Formula; Symmetry; System; Theory; Remark; Effective mass of electrons [m₀]; expt.
TiO2; P6222; -; PBE; -; 1.19; TiO2 (anatase, I41/amd): electron mass = 1 m_e (single crystal)
Lu4S5O; Cm; -; PBE; -; 0.47; -
MgCd2S3; P63mc; -1% biaxial strain in the (10-10) plane; PBE; -; 0.18; -
ordered LiTa0.5Nb0.5O3; R3; +1.2% strain applied along the [0001] axis; LDA; -; 1.10; -
LiBaTiBiO6; F-43m; under an applied pressure of 12 GPa; revPBE; -; 0.35; -
SbSI; Pnma; shear strain of +3% between the [010] and [100] directions; r2SCAN+rVV10; doubtful: differences from other cells or methods may come from unequal k-meshes, smearings or other settings; 0.33; -
NbSeI2; -; sheet; r2SCAN; doubtful; 0.35; -
LaPb2TaO6; C2/m; -2.4% biaxial strain in the (001) plane; r2SCAN; -; 0.39; -
La4LuSc3O12; P-1; shear strain of +4.5% between the [010] and [100] directions; PBEsol; -; 1.38; -
Ga4Al2P5As; Cm; +2% equibiaxial strain in (001); PBEsol; -; 0.28; -
AgBiF4; R-3m; in the NaBiF4 lattice; r2SCAN+D3(BJ); -; 0.78; -
InP2N3; Cm; -; PBEsol; -; 0.27; -
MgBeSe2; R-3m; -; vdW-DF-cx; doubtful: the cell isn't fully relaxed; 0.33; -
cubic SrTiO3; Pm-3m; -3% strain applied along the [111] axis; PBE; -; 0.55; SrTiO3 (Pm-3m): electron mass = 1.8 mₑ (roughly, a density-of-states mass, at light doping, below 9 K, from the electronic specific heat, on Nb-doped single crystals)
InAlO3; R3m; (11-20) in-plane biaxial strain of -3%, no out-of-plane cell relaxation; r2SCAN+rVV10; -; 0.31; -
GaAl5P2Sb4; Cm; -; mBJ; -; 0.34; -
ordered Ge1.5Si1.5N4; R3; +2% equibiaxial strain in (10-10); PBE; -; 0.33; -
moissanite-6H (SiC); -; -; PBE; -; 0.50; electron mass = 0.61 m_e (6H)
alpha-cristobalite GeO2; P41212; -; PBEsol; -; 0.45; -
ordered In0.5Al1.5O3; R3; -; PBEsol; -; 0.36; -
YSc2In2N5; Imm2; -2% equibiaxial strain in (001); r2SCAN; -; 0.32; -
ZrPCl; P3m1; -; LDA (VWN); doubtful; 1.07; -
SrPbTi2O6; I-42m; -; WC; doubtful; 0.62; -
CaHfMoO6; F-43m; -; PBE; -; 0.45; -